Simulation summary

Sr2ThO4 (#55) | r²SCAN | magnetic moment: 0.00 μB/atom
Sr3Ge2Sb4 (P21/c) | r2SCAN+rVV10 | shear modulus: 24 GPa | Young's modulus: 60 GPa
La2NiP2 (#194), (10-12)-oriented surface, nonmagnetic calculation | r²SCAN | work function: 2.43 eV
wurtzite-stannite Cu2CdSiSe4 | r2SCAN+rVV10 | volume: 22.1 Å³/atom
Ga4Al2O9 (#165) | Boltzmann equation in the hybrid HSE06 | share of the lattice thermal conductivity that is tunnelling between modes at 300 K by the Boltzmann equation in HSE06: 6.44 % | ratio of the best direction's lattice thermal conductivity to the worst's at 300 K by the Boltzmann equation in HSE06: 1.32 | lattice thermal conductivity in its worst direction at 300 K by the Boltzmann equation in HSE06: 10.90 W/(m K) | mean width of the phonons, as a share of their frequency, at 300 K by the Boltzmann equation in HSE06: 1.60 % | mean lattice thermal conductivity in HSE06 at 300 K: 12.04 W/(m K)
pyrite-type CdSe2, (100)-oriented surface | band alignment in G0W0 (on r2SCAN's bands) | ionisation energy by G0W0: 5.75 eV | electron affinity by G0W0: 4.13 eV
LiRhAl3 (Cmcm) | r2SCAN+rVV10 | mean ε2 of the transitions between bands from 800 to 2500 nm: 38.3 | mean absorption of a small sphere in water from 700 to 1350 nm: 6.4 μm² per μm³ | mean absorption of a small sphere in water from 400 to 700 nm: 16.5 μm² per μm³
CuGa2AsSe2 (#119) | r2SCAN+rVV10 | lattice thermal conductivity along a at 300 K by the Boltzmann equation in r2SCAN: 11.77 W/(m K) | lattice thermal conductivity along b at 300 K by the Boltzmann equation in r2SCAN: 11.77 W/(m K) | lattice thermal conductivity along c at 300 K by the Boltzmann equation in r2SCAN: 8.12 W/(m K) | free path beyond which half of the heat is carried at 300 K by the Boltzmann equation in r2SCAN: 127.0 nm | mean lattice thermal conductivity with one isotope of each element at 300 K by the Boltzmann equation in r2SCAN: 10.70 W/(m K) | share of the heat-carrying phonons' scattering that is by four-phonon collisions at 300 K by the Boltzmann equation in r2SCAN: 13.5 %
SrZn2O3 (P212121) | HSE | theoretical least direct gap: 3.02 eV
Sc4SiTe3 (#13), gap: HSE06 | Meep, on r2SCAN | mask's difference in best focus between two pitches: 5.8 nm | contrast of the mask's dense lines: 96.5 %
Nd5Pb2Sn2 (#64) | r²SCAN | bulk modulus: 56 GPa
ferroelectric LiTaO3 (R3c) | HSE | volume: 10.5 Å³/atom [experimental value: volume = 10.57 Å³/atom (293 K, diffraction)]
TiVC (#122) | phonons alone in r2SCAN, at 300 K | mean free path of electrons at 300 K: 4.3 nm | phonon-limited resistivity at 300 K: 44.25 μΩ cm
LaTaON2 (#69) | r²SCAN | density: 9.20 g/cm³ | energy above competing phases: 49 meV/atom | cohesive energy: 7.04 eV/atom
TiGeO4 (#65) | r2SCANh | volume: 9.8 Å³/atom
DyNbO4 (#141) | r²SCAN | volume: 14.5 Å³/atom
Au6Cd8Al (#148), (10-10)-oriented surface | r²SCAN | surface energy: 0.82 J/m2
K2NiF4-type Ca2GeO4 (#139) | HSE06, on the structure from r2SCAN0 | electronic permittivity in HSE06: 3.49
MgZn2Se3 (#9) | derived from HSE06 and from r2SCAN's bands fitted to HSE06's (with spin-orbit coupling) | theoretical band gap with spin-orbit coupling: 2.65 eV
Nd4ZnTe3 (#65) | r2SCAN+rVV10 | density: 6.91 g/cm³ | energy above competing phases: 20 meV/atom | states at Fermi level: 0.38 per eV per atom
K4ZnBi2 (#20) | r2SCAN+rVV10 with the gap of HSE06, with independent particles | highest principal long-wave refractive index: 3.14 | energy of the single oscillator that stands for its dispersion: 2.7 eV
Sc3AuO (#140), (100)-oriented surface | r2SCAN+rVV10 | surface energy: 1.77 J/m2
Mo9NiSi6 (#121) | r²SCAN | density: 8.13 g/cm³ | energy above competing phases: 41 meV/atom | cohesive energy: 5.59 eV/atom | states at Fermi level: 0.52 per eV per atom
Hg2Ge2AsP3 (#5), temperature: 300, mass of: Hg, mass: 112.4 | Boltzmann equation in r2SCAN+rVV10, with Hg's mass set to 112.4 | share of the lattice thermal conductivity that is tunnelling between modes at 300 K by the Boltzmann equation in r2SCAN, with one element's mass changed: 2.46 % | share of the heat-carrying phonons' scattering that is by four-phonon collisions at 300 K by the Boltzmann equation in r2SCAN, with one element's mass changed: 22.1 % | free path beyond which half of the heat is carried at 300 K by the Boltzmann equation in r2SCAN, with one element's mass changed: 64.2 nm | lattice thermal conductivity along a at 300 K by the Boltzmann equation in r2SCAN, with one element's mass changed: 2.81 W/(m K) | lattice thermal conductivity along b at 300 K by the Boltzmann equation in r2SCAN, with one element's mass changed: 2.71 W/(m K) | lattice thermal conductivity along c at 300 K by the Boltzmann equation in r2SCAN, with one element's mass changed: 3.02 W/(m K)
CaC2-type BaO2 | a model fitted to full electron-phonon transport (PBEsol, on bands fitted to HSE06's) | best power factor with electrons, as a mean over directions, by a model fitted to full matrix elements: 1.6 μW/(cm K²)
Y3TeSe3 (#214) | r²SCAN | bulk modulus: 51 GPa
ilmenite-type NaMnCl3 | r2SCAN+U+rVV10 (remark: the magnetic order is undecided) | largest atomic moment: 4.49 μB | magnetisation: 0.00 T | lead of parallel spins over the best other order: 0.0 meV per magnetic atom
AgZnGaSe3 (#8), temperature: 300 | Boltzmann equation in PET-MAD, on a structure that the potential relaxed and DFT didn't | share of the lattice thermal conductivity that is tunnelling between modes at 300 K by the Boltzmann equation in a learned potential: 3.85 % | share of the heat-carrying phonons' scattering that is by four-phonon collisions at 300 K by the Boltzmann equation in a learned potential: 22.7 % | free path beyond which half of the heat is carried at 300 K by the Boltzmann equation in a learned potential: 62.2 nm | lattice thermal conductivity along a at 300 K by the Boltzmann equation in a learned potential: 2.54 W/(m K) | lattice thermal conductivity along b at 300 K by the Boltzmann equation in a learned potential: 2.42 W/(m K) | lattice thermal conductivity along c at 300 K by the Boltzmann equation in a learned potential: 2.18 W/(m K)
Rh2TeO6 (#136) | r2SCAN+U | magnetic moment: 0.00 μB/atom
CrB-type HfAl (Cmcm) | Eliashberg theory (on r2SCAN's linear response, with PBEsol's spin-orbit correction) | Sommerfeld coefficient γ in r2SCAN, with any correction for spin-orbit coupling: 3.45 mJ/(mol K²) | superconducting temperature by anisotropic Eliashberg theory in r2SCAN, with any correction for spin-orbit coupling: 0.4 K | electron-phonon coupling λ: 0.42 | superconducting temperature by isotropic Eliashberg theory in r2SCAN, with any correction for spin-orbit coupling: 0.4 K | London penetration depth without defects in r2SCAN, with any correction for spin-orbit coupling: 50 nm | coherence length without defects in r2SCAN, with any correction for spin-orbit coupling: 1456 nm
hexagonal MnNiGa | r²SCAN | bulk modulus: 139 GPa [experimental value: bulk modulus = 93.7 GPa (hexagonal, low-pressure, 300 K, synchrotron powder XRD in diamond anvil cell)]
Ti6C2N (C2/m) | r²SCAN | volume: 12.9 Å³/atom